Computed values

| compound | symmetry | theory | average volume per atom [Å3/atom] | lab value |
|---|---|---|---|---|
| bismuth scandium telluride BiScTe3 | R3m | r²SCAN | 33.4 | - |
| intermetallic NdZnBi2 | P4/nmm | r2SCAN+rVV10 | 26.8 | - |
| PtAlO4 | Cmmm | r²SCAN | 9.9 | - |
| bismuth scandium sulfide Bi3ScS6 | R-3 | HSE | 26.5 | - |
| Mg5Ru | C2/m | r²SCAN | 19.4 | - |
| barium nickel tantalum oxide Ba3NiTa2O9 | P-3m1 | r²SCAN | 13.6 | volume 13.53 Å³/atom (diffraction) |
| ordered Bi2Te1.5Se1.5 | R3m | r2SCAN+D4 | 32.3 | - |
| Cu2CoTeO6 | Ibca | r2SCAN+U+rVV10 | 10.9 | - |
| cesium lithium phosphide CsLi2P | Pmmn | r2SCAN+rVV10 | 24.7 | - |
| indium vanadium oxide In3VO6 | R3 | r2SCAN+U | 12.1 | - |
| Ti3GaC | Pm-3m | r²SCAN | 14.3 | - |
| CuMg2InS4 | Pmn21 | HSEsol | 21.6 | - |